Simulation summary

compound & space group & system & method & remark & mean atomic volume [Å3/atom] & lab value \\
\hline
GaAl7N8 & P3m1 & -1.5% biaxial strain in the (0001) plane & SevenNet-l3i5 (machine-learned potential) & - & 10.5 & - \\
copper indium telluride & P$\bar{4}$m2 & - & PBE+D3(BJ) & - & 27.0 & CuInTe2 (I-42d): volume = 29.33 Å³/atom (diffraction) \\
indium suboxide & Pn$\bar{3}$m & - & PBE+D3(BJ) & - & 22.1 & - \\
cubic calcium titanate & Pm$\bar{3}$m & at 8 gigapascals & PBEsol+U & - & 11.2 & CaTiO3 (Pnma) at ambient pressure: volume = 11.18 Å³/atom (diffraction) \\
C1 Hf1 N2 Ti2 & Immm & -0.8% equibiaxial strain in (100) & PET-OMat-S (machine-learned potential) & - & 10.5 & - \\
cesium hexafluoroarsenate & R$\bar{3}$ & - & DFT (LDA) & - & 14.8 & - \\
gadolinium scandate & P3m1 & - & MACE-MPA-0 (machine-learned potential) & - & 13.0 & GdScO3 (Pnma): volume = 12.47 Å³/atom (diffraction) \\
In1 Se4 V1 & Pmn2$_{1}$ & -0.8% equibiaxial strain in (001) & PBE+D3(BJ) & - & 21.8 & - \\
r-BN & R3m & - & vdW-DF-cx & - & 8.6 & BN (F-43m): volume = 5.91 Å³/atom (diffraction) \\
Au2 Mn1 S4 Sn1 & I$\bar{4}$2m & - & DFT-PBEsol & - & 22.4 & - \\
Mo1 N2 V1 & P$\bar{3}$m1 & - & DFT-PBEsol & - & 9.1 & - \\
B5 N8 Sc3 & P3m1 & - & r2SCAN+D3(BJ) & - & 10.0 & - \\
NiZnSn8 & C222 & - & PET-MAD-S 1.6 (machine-learned potential) & - & 24.2 & - \\
C1 Cr3 N3 Ta1 & P3m1 & uniaxial strain ∥ [0001]: +1.6% & DFT-r2SCAN & - & 8.9 & - \\
Bi1 Ga1 Se2 Te1 & Cm & - & rev-vdW-DF2 & - & 30.1 & - \\
Nb1 O8 W3 & Cm & - & DFT-PBEsol & - & 12.3 & - \\
C3 Si6 Sn1 & Cm & - & PET-MAD-S 1.6 (machine-learned potential) & - & 13.8 & - \\
rhombohedral potassium niobate & R3m & - & SevenNet-0 (machine-learned potential) & - & 13.7 & KNbO3 (P4mm): volume = 12.98 Å³/atom (diffraction) \\
Ge1 Si1 Ta1 Zr1 & Pmn2$_{1}$ & - & DFT-PBE & - & 17.6 & - \\
Co1 O7 Rb1 Ta2 & Pmma & - & PBE+U & - & 16.3 & - \\
Ge2 Pb3 Se5 & R$\bar{3}$m & - & PET-OMat-S (machine-learned potential) & - & 27.0 & - \\
MnPtTe2 & P-3m1 & - & MACE-MPA-0 (machine-learned potential) & - & 22.9 & - \\
C7 Ge5 & Cm & at 4 gigapascals & DFT-PBEsol & - & 11.7 & - \\
SnSiO4 & Pmn21 & -1.2% biaxial strain in the (001) plane & rigid-ion Morse (force field) & - & 10.0 & - \\
Co1 Ni2 Ru1 Si8 & P4mm & -3% equibiaxial strain in (100) & PET-OMat-S (machine-learned potential) & - & 13.3 & - \\
La1 O9 Sb3 & C222$_{1}$ & - & DFT-PBEsol & - & 17.6 & La1 O9 Sb3 (P21/m): volume = 13.25 Å³/atom (293 K, diffraction) \\
CsCl-type HgMn & - & - & DFT-r2SCAN & - & 18.4 & volume = 18.21 Å³/atom (diffraction) \\
Mn1 Nd2 O4 & Fmmm & - & rigid-ion Morse (force field) & doubtful: it relaxed to a cell whose proportions differ from the given one's by over 8% & 14.4 & - \\
Ba2ZrRuO6 & P4/mmm & - & SevenNet-0 (machine-learned potential) & - & 14.5 & - \\
NaCl-type sodium bromide & - & - & PET-MAD-S 1.6 (machine-learned potential) & - & 26.3 & volume = 26.65 Å³/atom (305 K, diffraction) \\
Hf1 O8 Ti2 W1 & Pm & +1% equibiaxial strain in (001) & SevenNet-0 (machine-learned potential) & - & 11.7 & - \\
ordered ZnS$_{0.6}$Te$_{0.4}$ & R3m & - & DFT (LDA) & - & 22.0 & - \\